Simulation summary

crystal  symmetry  case  expt.  method  remark  result
monoclinic magnesium cadmium zinc telluride (Mg2CdZnTe4)  Cm  uniaxial strain ε = -1.5% along [001]  -  evGW0@r2SCAN  -  calculated min. direct gap 2.749 eV
trigonal Zn3Se2Te  P3m1  -  -  BLYP  -  calculated min. direct gap 0.434 eV
ZnGa2SnO6  R3  +1% uniaxial strain along [11-20]  -  DFT-PBEsol  -  calculated min. direct gap 1.764 eV
tetragonal Hf-Pd-Ga-Bi compound Hf2Pd2GaBi  P-4m2  -  -  DFT-HSE06  -  calculated min. direct gap 0.434 eV
monoclinic magnesium silver gallium telluride (MgAgGaTe3)  Cm  -  -  PBEsol+D3  -  calculated min. direct gap 0.209 eV
NaGaTe2  P-4m2  +1% biaxial strain in the (001) plane, other dimensions held  -  GLLB-SC  -  calculated min. direct gap 1.179 eV
monoclinic InBNP  C2/m  -  -  DFT-HSE06  -  calculated min. direct gap 2.250 eV; harmonic average of the effective mass of holes over crystal directions 0.427 m_0
monoclinic Pb7SnS6Se2  C2/m  -1% biaxial strain parallel to (100)  -  DFT-HSE06  -  calculated min. direct gap 0.616 eV; total energy per atom referenced to zero strain 1.492 meV atom⁻¹; average of the two in-plane principal stresses (tension taken as positive) -0.855 GPa
orthorhombic zinc aluminum oxide (ZnAl2O4)  Cmcm  -  -  evGW0@r2SCAN  -  calculated min. direct gap 6.718 eV
CuAgP2N4  I-4  -  -  DFT-HSE06  -  calculated min. direct gap 4.026 eV
cubic rhodium bismuth selenide (RhBiSe)  P213  +3% biaxial strain in (111), no Poisson relaxation  -  sX-LDA  -  calculated min. direct gap 0.768 eV
cubic strontium boride (SrB6)  Pm-3m  -  band gap = 1.15 eV (cubic hexaboride, single crystal, ARPES)  DFT-HSE06  -  calculated min. direct gap 0.434 eV; arithmetic mean of the Voigt and Reuss shear moduli 118.3 GPa; Hill-averaged Young's modulus 282.6 GPa; C11 439.2 GPa; C12 11.33 GPa; C44 77.84 GPa
triclinic C5H4N2O3S2  P-1  -  -  r2SCAN-L  -  calculated min. direct gap 2.421 eV
trigonal RbCaSbBr6  P312  -  -  DFT-PBEsol  -  calculated min. direct gap 3.032 eV
Ag2AlBO4  I-4  -  -  DFT-HSE06  -  calculated min. direct gap 2.878 eV
triclinic C6H12Te2  P-1  -  -  HSE06+D3(BJ)  -  calculated min. direct gap 1.824 eV; harmonic average of the effective mass of holes over crystal directions 1.776 m_0
monoclinic lead cadmium sulfide (PbCd3S4)  Pm  +0.75% biaxial strain parallel to (001)  -  TM  doubtful: it relaxed to a cell whose proportions differ from the given one's by over 8%  calculated min. direct gap 1.774 eV
rhombohedral rubidium potassium silver antimonide (Rb2KAg3Sb2)  R-3m  -2% biaxial strain parallel to (10-10)  -  GW (G0W0 from r2SCAN)  -  calculated min. direct gap 1.921 eV
Hg4STe3  P-43m  -1.5% biaxial strain in the (001) plane  -  SOGGA11-X  -  calculated min. direct gap 1.303 eV
rhombohedral Pb3CdSe2Te2  R-3m  -0.75% biaxial strain parallel to (11-20)  -  B3PW91  -  calculated min. direct gap 1.581 eV
monoclinic Mo3SSe5  Cm  -  -  HSE06+D3(BJ)  -  calculated min. direct gap 1.942 eV
monoclinic strontium lanthanum tantalum oxide (Sr2LaTaO6)  C2/m  -  -  DFT-PBEsol  -  calculated min. direct gap 3.869 eV
rhombohedral Sr2LiO2I  R-3m  -  -  HSEsol  -  calculated min. direct gap 3.217 eV
rhombohedral CaPS3  R-3  uniaxial strain ε = +1.5% along [1-100]  -  HSE06+D3  -  calculated min. direct gap 3.934 eV; total energy per atom referenced to zero strain 0.927 meV atom⁻¹; uniaxial stress (tension positive) 0.879 GPa